DFT results

We ran HSE06 on LiCuZnSiS4 in I-4 and found that its calculated band gap is 3.75 eV.
When RbSb in P212121 is calculated with HSE06, the calculated band gap is 1.13 eV. Measurements on RbSb (P212121) find a band gap of 0.88 eV.
We ran DD-RSH-CAM on Sm2MgSiO6 in P21/c (remark: 4f levels left out) and found that its calculated band gap is 7.65 eV.
When Li5Ag4AuSc6In4O20 in C2/m is calculated with DD-RSH-CAM with spin-orbit coupling, the calculated band gap is 4.06 eV.
We ran DD-RSH-CAM with spin-orbit coupling on Al2GeTe in I-42d and found that its calculated band gap is 1.50 eV.
We ran HSE06 on Al4Si4C7 in R-3m and found that its calculated band gap is 1.64 eV.
We ran HSE06 on GeSi8 in F-43m and found that its calculated band gap is 1.11 eV.
We ran HSE06 on Hf3SiS8 in C2/m and found that its calculated band gap is 2.04 eV.
When Ba8AuTa15O24(PO4)16 in R3 is calculated with HSE06, the calculated band gap is 2.93 eV.
We ran r²SCAN+rVV10 on mercury(II) hydroxide fluoride in P212121 and found that its calculated band gap is 1.57 eV.
We ran r2SCAN on Ti3VO6 in R3 and found that its calculated band gap is 0.00 eV.
When Sr3YbO4 in Pm-3m is calculated with HSE06, the calculated band gap is 1.74 eV.
When U3Ni3As4 in I-43d is calculated with r2SCAN (remark: without spin-orbit coupling), the calculated band gap is 0.45 eV.
We ran HSE06 on NaGdI4 in P2/c and found that its calculated band gap is 3.98 eV.
We ran r²SCANh on W3PoTe12O48 in P1 and found that its calculated band gap is 2.69 eV.
We ran HSE06 on BaPdO2 in Cmcm and found that its calculated band gap is 3.40 eV.
When Ca4TiN4 in P-43n (no spin) is calculated with r2SCAN, the calculated band gap is 2.96 eV.
We ran r2SCAN on MnCd5In in P1 and found that its calculated band gap is 0.00 eV.
We ran HSE06 on silicon carbide in P-3m1 and found that its calculated band gap is 1.19 eV. Measurements on SiC (3C) find a band gap of 2.3 eV (indirect; same value listed for 0 K and room temperature).
We ran r²SCAN+rVV10 on K2Yb7 in P-3m1 and found that its calculated band gap is 0.00 eV.
We ran HSE06 with spin-orbit coupling on orthorhombic palladium disulfide in Pbca and found that its calculated band gap is 0.86 eV. As measured, it has a band gap of 0.7 eV.
When Ge12Si12O47Se in P1 is calculated with HSE06, the calculated band gap is 4.37 eV.
We ran HSE06 on arsenic trisulfide in Pmn21 and found that its calculated band gap is 2.93 eV. When As2S3 (monoclinic alpha (orpiment), P21/c) is measured, the band gap is 2.7 eV (optical absorption).
We ran HSE06 on Li2SrSiO4 in Ama2 and found that its calculated band gap is 6.27 eV.
When Ag2MnSiSe4 in Pmn21 is calculated with r²SCAN+rVV10, the calculated band gap is 1.40 eV.
When K3SbO in P-1 is calculated with HSE06, the calculated band gap is 1.51 eV.
When Mn4GeAs3 in Pm-3m is calculated with r2SCAN, the calculated band gap is 0.00 eV.
When α-rhodium(III) oxide is calculated with HSE06, the calculated band gap is 2.55 eV. When it is measured, the optical gap is 1.22 eV (Rh2O3-I, corundum, indirect, weak transition near 830 nm, reflectance).
When MgV10Cu7 in C2/m is calculated with HSE06, the calculated band gap is 0.00 eV.
When ScNb3O6 in R-3 is calculated with HSE06, the calculated band gap is 1.04 eV.
When Sr23HgZr4O32 in Cmmm is calculated with PBE0, the calculated band gap is 4.18 eV.
We ran HSE06+D3 on TlIn3O4(OH)4 in P-1 and found that its calculated band gap is 2.78 eV.